Calculated properties

Experimentally, LiCl (Fm-3m) has a band gap of 9.4 eV (rock salt, mostly low-temperature values). At the PBE level, B1 LiCl shows a calculated largest E_g near the Fermi energy of 6.520 eV and a calculated energy separation between the highest filled and lowest empty states of 6.520 eV.
According to PBEsol, a Pb_Ga center in trigonal ScInGa2O6 (P-3m1, #164) (1/6 substitution) has a calculated largest E_g near the Fermi energy of 0.983 eV and a calculated energy separation between the highest filled and lowest empty states of 0.000 eV.
At the HSE06 level, B substituting for Si (site 2 of 2) in GeSi2N4 (Cc) (1 in 8) (remark: doubtful: the moment doesn't fit the electron count, so bands are partly filled on this k-mesh) shows a calculated largest E_g near the Fermi energy of 4.485 eV, a calculated energy separation between the highest filled and lowest empty states of 0.000 eV, a total magnetization of the cell of 0.500 μ_B and a largest local magnetic moment (spin contribution) of 0.132 μ_B.
At the HSE06+D3(BJ) level, a Cd_In center (site 2 of 2) in tetragonal In2BAlN4 (I-4, #82) (1/10 substitution) shows a calculated largest E_g near the Fermi energy of 1.613 eV, a calculated energy separation between the highest filled and lowest empty states of 0.345 eV, a total magnetization of the cell of 1 μ_B and a largest local magnetic moment (spin contribution) of 0.122 μ_B.
In the lab, RuSi (P213) shows a band gap of 0.26 eV (electrical transport). At the PBEsol level, FeSi-type RuSi shows a calculated largest E_g near the Fermi energy of 0.232 eV and a calculated energy separation between the highest filled and lowest empty states of 0.232 eV.
According to PBEsol0, tetragonal Si2GeSn (P-4m2, #115) ((001) biaxial strain, ε_∥ = +2.4%) has a calculated largest E_g near the Fermi energy of 1.138 eV and a calculated energy separation between the highest filled and lowest empty states of 1.138 eV.
At the LDA level, a neutral Si vacancy in SiGeO4 (P-4m2) (24-atom cell) shows a calculated largest E_g near the Fermi energy of 1.119 eV and a calculated energy separation between the highest filled and lowest empty states of 0.000 eV.
According to PBE, a V_Cd⁰ center (site 5 of 6) in monoclinic Cd6SSe5 (Cm, #8) (24-atom supercell) has a calculated largest E_g near the Fermi energy of 0.704 eV and a calculated energy separation between the highest filled and lowest empty states of 0.000 eV.
At the HSE06@PBE level, an O_i⁰ center in trigonal Mg3HgSTe3 (P3m1, #156) (32-atom supercell) shows a calculated largest E_g near the Fermi energy of 1.697 eV and a calculated energy separation between the highest filled and lowest empty states of 1.697 eV.
According to PBEsol, a Pb_Li center in rhombohedral NaLiNb2O6 (R3, #146) (1/4 substitution) has a calculated largest E_g near the Fermi energy of 2.155 eV and a calculated energy separation between the highest filled and lowest empty states of 0.000 eV.
In experiments on CdZn3O4 (alloy, P63mc), the band gap is 2.46 eV (film, near-band-edge luminescence). At the HSE06+D3(BJ) level, a V_Zn⁰ center (site 1 of 3) in trigonal CdZn3O4 (P3m1, #156) (32-atom supercell) shows a calculated largest E_g near the Fermi energy of 0.767 eV, a calculated energy separation between the highest filled and lowest empty states of 0.371 eV, a total magnetization of the cell of 2 μ_B and a largest local magnetic moment (spin contribution) of 0.533 μ_B.
According to PBE0, monoclinic La3YO6 (Pm, #6) has a calculated largest E_g near the Fermi energy of 6.064 eV and a calculated energy separation between the highest filled and lowest empty states of 6.064 eV.